{"formula": "F2Pb(111)", "sg": "Fm-3m, cubic", "case": "slab thickness = 6.9 Å", "experiment": "bulk F2Pb (CaF2 type, Fm-3m): band gap 5.0 eV (approximate)", "xc": "LDA", "calculated bandgap [eV]": 4.43}
{"formula": "HfO4Si(010)", "sg": "Cmmm, orthorhombic", "case": "slab thickness = 6.5 Å", "experiment": "bulk HfO4Si (amorphous): band gap 6.0 eV", "xc": "HSE06@PBE", "calculated bandgap [eV]": 4.04}
{"formula": "InSbSeTe2", "sg": "R3m, rhombohedral", "case": "sheet, layer number N = 1", "xc": "HSE06", "calculated bandgap [eV]": 1.05}
{"formula": "AlAs4GaIn2(010)", "sg": "Cm, monoclinic", "case": "slab thickness = 6.3 Å", "xc": "MS2", "calculated bandgap [eV]": 0.57}
{"formula": "FK", "sg": "Fm-3m, cubic", "experiment": "band gap 10.7 eV (rocksalt)", "xc": "r2SCAN", "calculated bandgap [eV]": 6.99}
{"formula": "zinc-blende ClCu", "experiment": "band gap 3.31 eV", "xc": "PBEsol", "calculated bandgap [eV]": 0.54}
{"formula": "Bi3SbTe6", "sg": "Cm, monoclinic", "case": "sheet, 3 layers thick", "xc": "r2SCAN+D4", "calculated bandgap [eV]": 0.68}
{"formula": "CdO3Zn2", "sg": "P3m1, trigonal", "xc": "PBEsol+D3", "remark": "doubtful: the gap is so narrow that the bands may be crossed or inverted", "calculated bandgap [eV]": 0.08}
{"formula": "tetragonal O3SrTi", "experiment": "band gap 3.2 eV (single crystal, 4.2 K, spectroscopic ellipsometry)", "xc": "PBE0", "calculated bandgap [eV]": 4.06}
{"formula": "O4WZn(010)", "sg": "P2/c, monoclinic", "case": "slab thickness = 17.5 Å", "xc": "HSE06@PBE", "calculated bandgap [eV]": 4.75}
{"formula": "OZn(10-10)", "case": "slab thickness = 11.4 Å", "experiment": "bulk OZn (adamantine, P63mc): band gap 3.3 eV (300 K)", "xc": "HSE06@PBE", "calculated bandgap [eV]": 2.50}
{"formula": "monoclinic AlNbO4(100)", "sg": "C2/m, monoclinic", "case": "slab thickness = 11.6 Å", "xc": "HSE06@PBE", "calculated bandgap [eV]": 5.40}
{"formula": "AlAs3GaIn(010)", "sg": "Cm, monoclinic", "case": "slab thickness = 8.2 Å", "xc": "HSE06@PBE", "calculated bandgap [eV]": 1.74}
{"formula": "Ni(111)", "case": "slab thickness = 7.9 Å", "experiment": "bulk Ni (Fm-3m): band gap 0 eV (a metal, no gap)", "xc": "revPBE", "calculated bandgap [eV]": 0.00}
{"formula": "CdSe2Zn", "sg": "P3m1, trigonal", "experiment": "CdSe2Zn (alloy, F-43m): band gap 2.1 eV (experimental value quoted from Adachi's 2009 compilation)", "xc": "PBE", "calculated bandgap [eV]": 0.72}
{"formula": "Cl3Cr", "sg": "C2/m, monoclinic", "experiment": "optical gap 3.1 eV (monoclinic layered, optical transmission)", "xc": "HSE03", "calculated bandgap [eV]": 3.50}
{"formula": "B2O3", "sg": "R-3c", "case": "sheet, 1 layer", "experiment": "bulk B2O3 (α, hexagonal, P3121): band gap 9.0 eV", "xc": "HSE06@PBE", "calculated bandgap [eV]": 7.59}
{"formula": "BP", "sg": "P63/mmc", "case": "sheet, 3 layers", "experiment": "bulk BP (zinc blende, F-43m): band gap 2.0 eV", "xc": "r2SCAN", "calculated bandgap [eV]": 0.43}
{"formula": "AlF6Ga", "sg": "R-3, rhombohedral", "xc": "PBE0", "calculated bandgap [eV]": 9.00}
{"formula": "rutile F2Mg(001)", "case": "slab thickness = 4.5 Å", "experiment": "bulk F2Mg (P42/mnm): band gap 12.4 eV (reflectance)", "xc": "HSE06@PBE", "calculated bandgap [eV]": 7.80}
{"formula": "LiCl", "sg": "P63mc", "experiment": "LiCl (NaCl structure, Fm-3m): band gap 9.4 eV", "xc": "PBEsol", "calculated bandgap [eV]": 5.72}
{"formula": "GaAl2As3", "case": "(010) film, about 12 Å thick ({110} on the underlying cubic axes), with P for the outermost As", "xc": "PBE", "calculated bandgap [eV]": 1.06}
{"formula": "GaIn5N6(10-10)", "sg": "P31m, trigonal", "case": "slab thickness = 15.6 Å", "xc": "r2SCAN+D3(BJ)", "calculated bandgap [eV]": 0.54}
{"formula": "AsGa", "experiment": "band gap 1.35 eV (ZnS type, 298 K)", "xc": "GW (G0W0 from PBE)", "calculated bandgap [eV]": 0.92}